First-principles data

Ba2ZnAu (space group P3m1) by SG4 (remark: doubtful: it includes the strain energy of another functional's geometry) → enthalpy of formation -0.2 eV/atom
Ta3RuCd2 (space group P4/mmm) by PET-OMat-S (machine-learned potential) (remark: without LO-TO splitting) → ω_max(Γ) 168 cm-1
MgAg2SnSe4 (space group I-42m), +1% biaxial strain in the (100) plane by DFT-r2SCAN → lowest Γ-point phonon frequency excluding acoustic modes (imaginary reported as negative) 35.55 cm-1
V2Se (space group P4/nmm) by vdW-DF3-opt1 → average DOS within approximately ±0.4 eV of the Fermi level 0.800 states/eV per atom
ordered InTe0.25Se0.25S0.5 (space group R3m) by HSE06+D3(BJ) → bulk modulus K 34 GPa
PdNiTe4 (space group P2/m), +4.5% shear strain between [001] and [010] by HSE06+D3(BJ) → average DOS within approximately ±0.2 eV of the Fermi level 0.352 states/eV per atom, strain energy per atom 7.555 meV atom⁻¹, σ_shear 2.408 GPa
monoclinic SrC2 by DFT-r2SCAN (remark: without LO-TO splitting) → ω_max(Γ) 1913 cm-1 [observed: SrC2 (I4/mmm): highest zone-centre phonon = 1847 cm⁻¹ (powder, Raman)]
YWO4 (space group Cmmm) by DFT-PBEsol → atomic volume 13 Å³ per atom